{"compound": "CaDyReH6", "space_group": "F-43m", "method": "PBEsol, at 300 K with vibrations", "V(300 K) from PBEsol including phonons [Å³/atom]": 10.23}
{"compound": "CaPbSn", "space_group": "R3m, #160", "method": "PBEsol, at 300 K with vibrations", "V(300 K) from PBEsol including phonons [Å³/atom]": 32.23}
{"compound": "LiAuGa", "space_group": "P6₃/mmc, #194", "method": "PBEsol, at 300 K with vibrations", "V(300 K) from PBEsol including phonons [Å³/atom]": 16.09}
{"compound": "Ti₂BN", "space_group": "Cmcm, #63", "method": "PBEsol, at 300 K with vibrations", "V(300 K) from PBEsol including phonons [Å³/atom]": 10.00}
{"compound": "AgAuZn2", "space_group": "Fm-3m", "method": "PBEsol, at 300 K with vibrations", "V(300 K) from PBEsol including phonons [Å³/atom]": 15.49, "measured": "volume = 15.60 Å³/atom (diffraction)"}
{"compound": "Li₄MnZr₂Br₁₂", "space_group": "Cmmm, #65", "method": "PBEsol, at 300 K with vibrations", "V(300 K) from PBEsol including phonons [Å³/atom]": 26.03}
{"compound": "SrNdBi₆", "space_group": "Fm3̄m, #225", "method": "PBEsol, at 300 K with vibrations", "V(300 K) from PBEsol including phonons [Å³/atom]": 30.88}
{"compound": "PdAg₅HgIn", "space_group": "P4/mmm, #123", "method": "PBEsol, at 300 K with vibrations", "V(300 K) from PBEsol including phonons [Å³/atom]": 17.52}